Crystal; Space group; System; Method; Computed band gap [eV]; measured
TlLaMg; No. 189; uniaxial strain ε = -1.6% along [11-20]; GGA-PBE; 0.00; -
ZrHfSr2O6; No. 25; in the unit cell of Sr2HfTiO6; GGA-PBEsol; 3.73; -
Cs2RbBiF6; Fm-3m; +1.6% biaxial strain in the (001) plane; PBE0@PBE; 6.86; -
Li2CdSnS4; Pmn21; -; r²SCAN; 2.50; band gap = 3.26 eV (powder, diffuse reflectance)
Nb2Zr3C5; No. 139; at a pressure of 5 GPa; GGA-PBEsol; 0.00; -
ScLuO3; No. 156; in the unit cell of GdScO3; GGA-PBEsol; 3.40; -
SbInSe2Te; -; two-dimensional (2D) nanosheet; HSE06; 0.00; -
AlGaN2; No. 156; P3m1 ordered phase, 25% dissimilar pairs; PBEsol+D3; 2.50; -